zinc-blende AlP (F-43m)
functional: DFT-LDA
theoretical band-gap energy: 1.5 eV
experiment: band gap = 2.45 eV (zincblende, 298 K, indirect)

hexagonal BeSe (P6<sub>3</sub>/mmc)
functional: DFT-LDA
energy relative to zinc blende: 451.5 meV/atom

orthorhombic MgCdZn<sub>2</sub>Se<sub>4</sub> (Pmm2)
functional: PET-OMat-S (machine-learned potential)
K<sub>0</sub>: 49 GPa

tetragonal HfTa<sub>2</sub>N (P4/nmm)
functional: r2SCAN meta-GGA
lowest optical phonon frequency at Γ (imaginary shown as negative): 73.81 1/cm

SnGe (Pmna), +2% uniaxial strain along [010]
functional: BLYP
DOS near E<sub>F</sub> (about ±0.2 eV): 0.103 states/eV per atom

rhombohedral InGa<sub>2</sub>AlSb<sub>4</sub> (R3m)
functional: r2SCAN meta-GGA
remark: doubtful: the gap is so narrow that the bands may be inverted
electron effective mass: 0.03 mₑ

trigonal KInMo<sub>2</sub>O<sub>8</sub> (P-3m1)
functional: r2SCAN meta-GGA
average high-frequency dielectric constant: 2.949
n<sub>∞</sub> (orientational average): 1.717

rock-salt GaN (Fm-3m), +1% uniaxial deformation along [001]
functional: r2SCAN meta-GGA
volume per atom: 9 Å3/atom
experiment: unstrained GaN (P63mc): volume = 11.52 Å³/atom (diffraction)

rhombohedral AgRhS<sub>2</sub> (R-3m)
functional: SevenNet-l3i5 (machine-learned potential)
C44: 2.65 GPa
Poisson's ratio ν<sub>H</sub> in the Hill approximation: 0.432

CdZr2N (R-3m)
functional: DFT (PBEsol)
remark: without LO-TO splitting
highest Γ-point phonon frequency: 536 1/cm

rock-salt SnSe (Fm-3m), +1.2% uniaxial strain along [110]
functional: DFT (PBEsol)
theoretical band-gap energy: 0.0 eV
experiment: unstrained SnSe (Pnma): band gap = 0.9 eV (indirect)

rhombohedral In<sub>5</sub>AlAs<sub>6</sub> (R3)
functional: DFT (PBEsol)
G<sub>VRH</sub>: 27.41 GPa
aggregate Young's modulus Y (VRH): 70.97 GPa
C11: 97.13 GPa
C12: 42.75 GPa
C13: 31.14 GPa
C33: 113.3 GPa

orthorhombic Ga<sub>4</sub>PAs<sub>2</sub>Sb (Amm2)
functional: r2SCAN meta-GGA
ΔE<sub>f</sub>: -0.4 eV/atom

BaLaS2F (P4/nmm), +1% biaxial strain in the (100) plane, other dimensions held
functional: r2SCAN meta-GGA
lowest optical phonon frequency at Γ (imaginary shown as negative): 17.85 1/cm

orthorhombic BaS<sub>3</sub> (Aea2), +1.2% uniaxial deformation along [010]
functional: r2SCAN meta-GGA
strain-induced change in total energy: 0.337 meV/atom
uniaxial normal stress (compression negative): 0.324 GPa

BaTiAs2O8 (C2/m)
functional: r2SCAN meta-GGA
cell parameter a: 8.373 Å
b-axis length: 5.444 Å
c-axis lattice parameter: 7.820 Å
theoretical density: 4.327 g cm⁻³
mean nearest-neighbour distance: 1.790 Å
lattice angle β of the conventional cell: 94.44 °

monoclinic Pb<sub>4</sub>Se<sub>2</sub>STe (Cm)
functional: PET-MAD-S 1.6 (machine-learned potential)
ΔE<sub>f</sub>: -0.6 eV/atom

HfCuSiP (P4/nmm)
functional: PET-OMAD-S (machine-learned potential)
lowest optical phonon frequency at Γ (imaginary shown as negative): 88.13 1/cm

orthorhombic Ba<sub>4</sub>SbP (Cmcm)
functional: r2SCAN+SOC
volume per atom: 40 Å3/atom

tetragonal LaCuAl<sub>6</sub> (P4/mmm)
functional: DFT (PBEsol)
volume per atom: 19 Å3/atom

tetragonal Rh<sub>3</sub>Sn (I4/mmm)
functional: WC
theoretical band-gap energy: 0.0 eV

rhombohedral Ni<sub>2</sub>ZrTiO<sub>6</sub> (R3)
functional: evGW0@r2SCAN
theoretical band-gap energy: 4.5 eV

cubic HfS<sub>2</sub> (Fd-3m)
functional: PET-OMAD-S (machine-learned potential)
longitudinal sound speed in the polycrystalline material: 3.712 km s⁻¹
transverse elastic wave velocity in the polycrystal: 2.198 km s⁻¹
Debye characteristic temperature from elastic data: 258.3 K

rhombohedral Ge<sub>2</sub>Se<sub>3</sub> (R-3)
functional: rVV10
volume per atom: 25 Å3/atom

rhombohedral MgSc<sub>2</sub>SiO<sub>6</sub> (R-3)
functional: MACE-MPA-0 (machine-learned potential)
ΔE<sub>f</sub>: -3.2 eV/atom

tetragonal CuHg<sub>2</sub>GaS<sub>4</sub> (I-4)
functional: PET-OMAD-S (machine-learned potential)
C44: 32.01 GPa
Poisson's ratio ν<sub>H</sub> in the Hill approximation: 0.357
longitudinal sound speed in the polycrystalline material: 3.922 km s⁻¹
transverse elastic wave velocity in the polycrystal: 1.851 km s⁻¹
Debye characteristic temperature from elastic data: 223.2 K

tetragonal Nb<sub>2</sub>Pt (I4/mcm), P = 6 GPa
functional: DFT (PBEsol)
remark: without LO-TO splitting
highest Γ-point phonon frequency: 280 1/cm

tetragonal LaCoZnGa<sub>2</sub> (I-4m2)
functional: HSEsol
lowest optical phonon frequency at Γ (imaginary shown as negative): 89.31 1/cm

rhombohedral Ca<sub>2</sub>HgO<sub>3</sub> (R-3m)
functional: DFT (PBEsol)
ΔE<sub>f</sub>: -2.2 eV/atom

trigonal GaAl<sub>2</sub>P<sub>3</sub> (P3m1), +2% uniaxial deformation along [0001]
functional: DFT (PBEsol)
strain-induced change in total energy: 3.710 meV/atom
uniaxial normal stress (compression negative): 2.981 GPa

chalcopyrite CuBSe<sub>2</sub>, -3% uniaxial deformation along [001]
functional: PET-OMAD-S+D3(BJ) (machine-learned potential)
κ<sub>l</sub>,avg (300 K): 7.966 W m⁻¹ K⁻¹
basal-plane (⊥ c) lattice thermal conductivity at T = 300 K: 7.877 W m⁻¹ K⁻¹
c-axis κ<sub>lat</sub> at 300 K: 8.144 W m⁻¹ K⁻¹
orientation-averaged phonon thermal conductivity at 300 K for isotopically pure material: 8.379 W m⁻¹ K⁻¹

tetragonal ZrNiSi (P4/nmm)
functional: r2SCAN meta-GGA
cell parameter a: 3.766 Å
c-axis lattice parameter: 6.380 Å
theoretical density: 6.533 g cm⁻³
mean nearest-neighbour distance: 2.493 Å